## baddeleyite-type niobium(V) oxynitride (P21/c)
an optimally tuned hybrid with spin-orbit coupling results
computed band gap: 2.47 eV
measured: NbON (P21/c): band gap 2.1 eV (film)

## Na4Ni3InO8 (C2/m)
DFT (r2SCAN) results
volume: 10.4 Å³/atom

## triclinic Pt3Tl2SeS3 (P-1)
r²SCAN+rVV10 results
bulk modulus: 64 GPa

## orthorhombic Cr5F12 (C222), element: Cr
r²SCAN+U+V (U and V by linear response) results
band gap by r2SCAN+U+V: 4.58 eV

## CoMnF6 (R-3)
DFT (r2SCAN) results
density: 4.12 g/cm³
energy above competing phases: -44 meV/atom
cohesive energy: 4.20 eV/atom

## tetragonal RuNiSr2O6 (I4/m), double counting: following, kelvin: 600
PBEsol+DMFT at 600 K, paramagnetic results
gap of the paramagnet by DMFT: 0.0 eV
paramagnet's largest lasting local moment along one axis by DMFT: 1.7 μB
largest instantaneous local moment along one axis by DMFT: 2.20 μB

## monoclinic calcium titanium trioxide (P21/c)
DFT (r2SCAN) results
net moment: 0.00 μB/atom

## Lu2Si2O7 (C2/m)
r²SCAN, Reuss's bound at 300 K results
Reuss bulk modulus at 300 K by r2SCAN: 155 GPa